Q: What does GGA-PBEsol give for FeMn₂S₄ (C2/m)?
A: The net spin moment is 0.27 μB per atom.

Task: estimate the LDA result for MgAu2F8 (I422).
Answer: average volume per atom 12.6 Å³ per atom
In the lab, MgAu2F8 (P21/c) shows a volume of 14.02 Å³/atom (diffraction).

Task: estimate the HSE result for cubic perovskite caesium lead bromide.
Answer: calculated band gap 2.31 eV

Q: What does PET-OMAD-S (machine-learned potential) give for In2GaS (Cmcm) (-3% biaxial strain in the (010) plane)?
A: The E_strain is 10.84 meV/atom and the avg. in-plane stress (+ = tension) is -2.768 GPa.

Q: What does LDA give for CdCrF₆ (R-3) (in the CdMoF₆ lattice)?
A: The largest on-site spin moment is 1.794 μB.

Q: What does HSE give for PtB (platinum monoboride) (I4/mmm) ([110], [001] shear strain component = +3.6%)?
A: The calculated band gap is 0.00 eV.

Q: What does GGA-PBEsol give for BeZn₄S₃Se₂ (R3m)?
A: The calculated band gap is 1.62 eV.

Task: estimate the GGA-PBEsol result for V5B6 (Cmmm) (+1.2% biaxial strain in the (001) plane).
Answer: average volume per atom 8.7 Å³ per atom